Benchmark for Cu2C3N3H3I2 (Cmc21)

Volume. Measurements give 15.79 Å³/atom (150 K, diffraction). Calculations give 16.01 Å³/atom with r2SCAN meta-GGA.